DFT results

formula; symmetry; system; method; remark; result; observed
rhombohedral Ag₃CuI₄; No. 166; -; PET-OMAD-S (machine-learned potential); -; E_form -0.20 eV per atom; -
orthorhombic HfWO₅; No. 26; keeping the TiWO₅ lattice; GGA-PBEsol; doubtful; CBM effective mass 4.04 m₀; -
cuprite (Cu₂O); -; under biaxial strain of +1.2% in the (110) plane; GGA-PBEsol; -; volume 12.6 Å3/atom; unstrained Cu2O (Pn-3m): volume 12.96 Å³/atom (diffraction)
4H-Ge; -; under biaxial strain of -4.5% in the (0001) plane; GGA-PBE; -; frequency of the lowest Γ-point optical mode (negative values denote imaginary frequencies) 42.58 cm-1; -
Tl2InSbS4; P-42m; -; GGA-PBE; -; E_form -0.23 eV per atom; -
hexagonal TiSiC₂; No. 186; uniaxially strained by -3% along [0001]; BLYP; -; computed smallest valence-to-conduction band gap at the same k-point 1.346 eV; -
NbMoS₄; -; freestanding sheet; LDA; -; density of states within about 0.2 eV of the Fermi energy 0.516 states/eV per atom; -
rhombohedral WS₂; -; -; HSE06; -; computed E_gap 1.60 eV; optical gap 2.07 eV (3R)